First-principles data

crystal  space group  case  measured  theory  remark  result
NaAgSe  P4/nmm  +0.75% biaxial strain in the (001) plane  -  MACE-MPA-0 (machine-learned potential)  -  min. optical phonon freq. at Γ (imag. as negative) 62.00 cm^-1
triclinic SrGe2O5  P-1, triclinic  -  -  rigid-ion Morse (force field)  doubtful  bulk modulus B0 137 GPa
BaSrSb4O12  P2/m  -  -  GGA-PBEsol  -  formation energy per atom -2.00 eV per atom
orthorhombic TaW  Cmmm, orthorhombic  uniaxial [010] strain of -3%  -  rSCAN  -  electronic DOS in a window of about ±0.2 eV centered on the Fermi energy 0.756 states/eV per atom; mean Fermi velocity ⟨vF⟩ 6.328 10⁵ m/s
cubic SiPb  Fm-3m, cubic  -  -  r²SCAN  -  total DOS at the Fermi energy 0.566 states/eV per atom; mean Fermi velocity ⟨vF⟩ 13.54 10⁵ m/s
monoclinic ordered Ca0.5Ba0.5Hf0.5Zr0.5O3  Pm, monoclinic  uniaxial [100] strain of +1%  -  GGA-PBE  -  theoretical band gap 3.64 eV
cubic InN  -  (001)-plane biaxial strain: -2.4%  unstrained InN (P63mc): volume 15.39 Å³/atom (diffraction)  PBE+D3(BJ)  -  atomic volume 15.5 A^3/atom
cubic perovskite SrRuO3  -  at 5 GPa  SrRuO3 (Pnma) at ambient pressure: band gap 0 eV (a metal, no gap)  HSEsol  -  theoretical band gap 0.00 eV
tetragonal YSc3In3N7  I4mm, tetragonal  -  -  r2SCAN+rVV10  -  theoretical smallest direct gap 0.619 eV
cubic Cs2PdI6  Fm-3m, cubic  -  -  r2SCAN+D3(BJ)  -  atomic volume 40.6 A^3/atom
ferroelectric LiTaO3  R3c, rhombohedral  uniaxial [11-20] strain of +1.5%  -  PET-MAD-S 1.6+D3(BJ) (machine-learned potential)  without LO-TO splitting  maximum zone-center phonon frequency (no LO-TO splitting) 910 cm^-1
BaMnAsCl  Cm  +1.2% biaxial strain in the (001) plane  -  HSE  -  largest single-site spin moment (m_max) 4.426 μB
cubic double perovskite Ba2MgWO6  -  -  static permittivity 19 (complex perovskite, at microwave frequency)  GGA-PBE  -  low-frequency dielectric constant 23.6
tetragonal SnO2  I4/m, tetragonal  uniaxial [001] strain of -1.6%  unstrained SnO2 (P42/mnm): volume 11.91 Å³/atom (diffraction)  GGA-PBE  -  atomic volume 15.7 A^3/atom
VSnS2Se2  -  2D slab, uniaxial strain εyy = -0.75%, y in-plane and ⊥ shortest lattice vector  -  AM05  -  electronic DOS in a window of about ±0.2 eV centered on the Fermi energy 0.504 states/eV per atom; electron spin polarization in an energy window around EF 55.24 %; largest single-site spin moment (m_max) 0.927 μB
rhombohedral PbSiPSb  R3m, rhombohedral  lattice fixed to that of PbSiAsSb  -  rev-vdW-DF2  without LO-TO splitting  maximum zone-center phonon frequency (no LO-TO splitting) 489 cm^-1
Mn2NiCo  C2/m  at 7.5 GPa  -  MACE-MPA-0 (machine-learned potential)  -  atomic volume 10.6 A^3/atom
InGa3Se4  P3m1  -  -  PBE+rVV10L  -  mh* (harmonic average over directions) 0.199 m0
orthorhombic CaAgPO4  Cmcm, orthorhombic  -  -  GGA-PBEsol  -  me* 0.42 m0
rhombohedral Ca6MgTl  R-3m, rhombohedral  -  -  GGA-PBEsol  -  atomic volume 33.1 A^3/atom
trigonal HfSSe  P3m1, trigonal  P3m1 ordering, 50% unlike pairs  -  PBE+D3(BJ)  -  atomic volume 22.9 A^3/atom
K2NiF4-type Sr2TiO4  -  +2% biaxial strain parallel to (110), zero out-of-plane strain  -  LAK  -  theoretical smallest direct gap 2.704 eV
monoclinic HfO2  P21/c  -  -  GLLB-SC  -  me* 1.62 m0
trigonal B2AlP2As  P3m1, trigonal  +2.4% axial strain along [0001] at fixed cross-section  -  GGA-PBE  -  min. optical phonon freq. at Γ (imag. as negative) 106.2 cm^-1
InGaAl2O6  R3  -1% uniaxial strain along [0001]  -  r2SCAN+D3(BJ)  -  strain energy per atom 0.948 meV per atom; tension-positive uniaxial stress -3.133 GPa
PbCd2SSe2  Imm2  -  -  PBE0@PBE  -  theoretical smallest direct gap 3.064 eV
tetragonal ordered Mg0.5Cd0.5Te  P-4m2, tetragonal  uniaxial [001] strain of -2.4%  -  GGA-PBEsol  -  theoretical smallest direct gap 1.404 eV
trigonal ordered Ga0.5Al0.5N  P3m1, trigonal  uniaxial [1-100] strain of -1%  -  AM05  -  mh* (harmonic average over directions) 0.580 m0
WReO6  P4cc  at 2.5 GPa  -  PET-OMAD-S (machine-learned potential)  -  atomic volume 13.3 A^3/atom
SnPtS2Se2  P2/m  -  -  rev-vdW-DF2  -  min. optical phonon freq. at Γ (imag. as negative) 92.41 cm^-1
tetragonal Ni3O4  I41/amd, tetragonal  lattice fixed to that of Mn3O4  -  HSEsol  -  net magnetic moment μ 0.57 μB/atom
trigonal SnHfS4  P-3m1, trigonal  -  -  PBE+D3(BJ)  -  min. optical phonon freq. at Γ (imag. as negative) 24.21 cm^-1